crystal & symmetry & system & method & result \\
\hline
AgMgLiC₄ & P2/c & - & HSE06 hybrid DFT & calculated bandgap 3.4 eV \\
monoclinic Cu₂SiS₃ & - & compare: mixture & RPBE against the same mixture & energy above the competing-phase mixture (RPBE) 27 meV per atom \\
FeCuYBaO₅ & P4/nmm & - & r2SCAN meta-GGA & maximum atomic magnetic moment μ_max 3.53 μ_B; magnetization 0.00 T; energy change from FM to the most stable non-FM ordering -14 meV per magnetic atom \\
PtCs₂Te₂ & Immm & - & r2SCAN meta-GGA & enthalpy of formation -1.0 eV atom⁻¹ \\
TiSiB & Pnma & - & r2SCAN meta-GGA & calculated bandgap 0.0 eV \\
TcFeF₇ & Cm & - & r2SCAN+U & average volume per atom 14 Å3/atom \\
LaLi₂KAs₂ & P-3m1 & - & r2SCAN meta-GGA & theoretical density 3.82 g/cm³; energy relative to the most stable decomposition products -6 meV per atom; cohesion energy 3.38 eV atom⁻¹ \\
BeCN2 & Cm & - & r2SCAN+rVV10 & constant-volume dP/dT at 300 K calculated with the r2SCAN functional 2.17 MPa/K \\
ZrSrSiO₅ & C2/c & - & r2SCAN+rVV10 & enthalpy of formation -3.5 eV atom⁻¹ \\
copper tungsten selenide (Cu₂WSe₄) & I-42m & - & a Pourbaix diagram (r2SCAN+rVV10, with tabulated energies of ions and oxides) & max. dissolved or volatilized atom fraction (O and H not counted, pH 1, E = −0.7 to 0.7 V) 86 %; Pilling–Bedworth ratio for the O-containing solids formed at the material's least stable point from −0.7 to 0.7 V at pH 1 0.3; max. ΔG_pbx (pH 1, −0.7 to 0.7 V) 0.69 eV atom⁻¹ \\
Rh₅Hf₃ & Pbam & - & r2SCAN meta-GGA & magnetization M 0.0 μB/atom \\
NaHF₅B & P-1 & - & r2SCAN meta-GGA & enthalpy of formation -2.8 eV atom⁻¹ \\